First-principles data

We ran r²SCAN+U on Ba$_5$Ho$_8$Mn$_4$O$_{21}$ [I4/m] (remark: 4f levels left out; 4f moments left out) and found that its gap slope with pressure is -29.5 meV/GPa, its calculated gap slope with log volume is 3.77 eV, its calculated least direct gap slope with log volume is 3.79 eV, its log moment slope with log volume is 0.05 and its hydrostatic bulk modulus is 127 GPa.

We ran r²SCAN+rVV10 on ordered In$_{0.75}$Al$_{0.25}$As [P$\bar{4}$3m] and found that its gap slope with pressure is 97.9 meV/GPa, its calculated gap slope with log volume is -6.30 eV, its calculated least direct gap slope with log volume is -6.30 eV and its hydrostatic bulk modulus is 64.4 GPa.

We ran r²SCAN+U+rVV10 on Mo$_2$O$_5$ [Pmmn] and found that its gap slope with pressure is -34.0 meV/GPa, its calculated gap slope with log volume is 3.94 eV, its calculated least direct gap slope with log volume is 3.36 eV, its log moment slope with log volume is 0.47 and its hydrostatic bulk modulus is 116 GPa.

When Sr$_3$NiIrO$_6$ [R$\bar{3}$c] is calculated with r²SCAN+U, the gap slope with pressure is -9.2 meV/GPa, the calculated gap slope with log volume is 1.11 eV, the calculated least direct gap slope with log volume is 0.93 eV, the log moment slope with log volume is 0.21 and the hydrostatic bulk modulus is 120 GPa.

When Ta$_2$O$_3$(TeO$_3$)$_2$ [P2$_1$/c] is calculated with r2SCAN meta-GGA, the gap slope with pressure is 39.0 meV/GPa, the calculated gap slope with log volume is -2.04 eV, the calculated least direct gap slope with log volume is -1.65 eV and the hydrostatic bulk modulus is 52.2 GPa.

When TlMnZrF$_7$ [Cmcm] is calculated with r²SCAN+U, the gap slope with pressure is -47.7 meV/GPa, the calculated gap slope with log volume is 3.26 eV, the calculated least direct gap slope with log volume is 3.35 eV, the log moment slope with log volume is 0.01 and the hydrostatic bulk modulus is 68.3 GPa.

We ran r²SCAN+rVV10 on Sr2SnTe2S2 [P21/m] and found that its gap slope with pressure is -97.1 meV/GPa, its calculated gap slope with log volume is 3.33 eV, its calculated least direct gap slope with log volume is 2.18 eV and its hydrostatic bulk modulus is 34.2 GPa.

We ran r²SCAN+U on CaNiMoO(PO$_4$)$_2$ [Pnma] and found that its gap slope with pressure is -11.8 meV/GPa, its calculated gap slope with log volume is 0.86 eV, its calculated least direct gap slope with log volume is 0.88 eV, its log moment slope with log volume is 0.10 and its hydrostatic bulk modulus is 72.5 GPa.

We ran r²SCAN+U on Sr$_2$CrTaO$_6$ [I4/m] and found that its gap slope with pressure is -16.9 meV/GPa, its calculated gap slope with log volume is 3.05 eV, its calculated least direct gap slope with log volume is 2.58 eV, its log moment slope with log volume is 0.19 and its hydrostatic bulk modulus is 181 GPa.

When CaZrO$_3$ [R$\bar{3}$c] is calculated with r2SCAN meta-GGA, the gap slope with pressure is 3.8 meV/GPa, the calculated gap slope with log volume is -0.62 eV, the calculated least direct gap slope with log volume is -0.62 eV and the hydrostatic bulk modulus is 164 GPa. In the lab, CaZrO3 (Pnma) shows a bulk modulus of 154 GPa (high-pressure diffraction).

When trigonal Mg$_3$As$_2$ is calculated with r2SCAN meta-GGA, the gap slope with pressure is -17.3 meV/GPa, the calculated gap slope with log volume is 1.01 eV, the calculated least direct gap slope with log volume is -4.88 eV and the hydrostatic bulk modulus is 58.2 GPa.

When BaSrCuO$_3$ [C2/m] is calculated with r2SCAN meta-GGA, the gap slope with pressure is 1.9 meV/GPa, the calculated gap slope with log volume is -0.19 eV, the calculated least direct gap slope with log volume is -0.19 eV, the log moment slope with log volume is 0.08 and the hydrostatic bulk modulus is 98.1 GPa.

When C$_9$H$_{15}$NO$_7$S [P1] is calculated with r²SCAN+rVV10, the gap slope with pressure is 155 meV/GPa, the calculated gap slope with log volume is -2.20 eV, the calculated least direct gap slope with log volume is -2.25 eV and the hydrostatic bulk modulus is 14.1 GPa.

When YF$_3$ [Cmcm] is calculated with r2SCAN meta-GGA, the gap slope with pressure is 24.0 meV/GPa, the calculated gap slope with log volume is -2.78 eV, the calculated least direct gap slope with log volume is -4.34 eV and the hydrostatic bulk modulus is 116 GPa.

When MgMnO3 [R-3] is calculated with r²SCAN+U, the gap slope with pressure is 20.7 meV/GPa, the calculated gap slope with log volume is -3.74 eV, the calculated least direct gap slope with log volume is -3.93 eV, the log moment slope with log volume is 0.41 and the hydrostatic bulk modulus is 181 GPa.

When K2Cu3(SeO3)4 [P-1] is calculated with r2SCAN meta-GGA, the gap slope with pressure is -23.0 meV/GPa, the calculated gap slope with log volume is 0.53 eV, the calculated least direct gap slope with log volume is 0.45 eV, the log moment slope with log volume is 0.04 and the hydrostatic bulk modulus is 23.0 GPa.